Task: estimate the BEEF-vdW result for NiAu in Pm-3m.
Answer: cell volume per atom 14.7 Å³/atom

Task: estimate the GGA-PBEsol result for NaScS2 in P6_3/mmc.
Answer: cell volume per atom 19.8 Å³/atom

Task: estimate the rev-vdW-DF2 result for Cu2CrSe4 in Ama2.
Answer: cell volume per atom 21.3 Å³/atom

Task: estimate the WC result for MnFeRhGe in F-43m.
Answer: cell volume per atom 12.5 Å³/atom

Q: What does GGA-PBEsol give for Cs2Na2HgSb2 in R-3m?
A: The cell volume per atom is 43.5 Å³/atom.

Task: estimate the r²SCAN result for PdF2-type CoF2 (FM configuration).
Answer: cell volume per atom 10.4 Å³/atom
Experiment gives CoF2 (P42/mnm) a volume of 11.68 Å³/atom (diffraction).

Q: What does PET-OMat-S (machine-learned potential) give for Sn2VTe4 in P-1?
A: The cell volume per atom is 30.1 Å³/atom.

Q: What does HSE12s give for WRh2 in I4/mmm?
A: The cell volume per atom is 14.1 Å³/atom.

Task: estimate the DFT-LDA result for LuRu2BP in Cmcm.
Answer: cell volume per atom 14.2 Å³/atom

Task: estimate the vdW-DF-C09 result for BaCu2Ga in R-3m.
Answer: cell volume per atom 21.7 Å³/atom

Q: What does PBEsol+D3 give for Cu3TeS3F in R3m?
A: The cell volume per atom is 17.6 Å³/atom.

Q: What does HSE give for Mg3HgZnS5 in R3m (+1% biaxial strain in the (11-20) plane)?
A: The cell volume per atom is 23.0 Å³/atom.

Q: What does SCAN+rVV10 give for CsLiZnS2 in I-4m2?
A: The cell volume per atom is 22.6 Å³/atom.

Q: What does PET-OMat-S (machine-learned potential) give for Mo2RhAg5 in Amm2?
A: The cell volume per atom is 16.9 Å³/atom.

Task: estimate the GGA-PBEsol result for ZrTi7N4 in Amm2 (+0.8% [100] uniaxial strain).
Answer: cell volume per atom 12.6 Å³/atom

Task: estimate the GGA-PBEsol result for PbZn6Te7 in R3m.
Answer: cell volume per atom 29.9 Å³/atom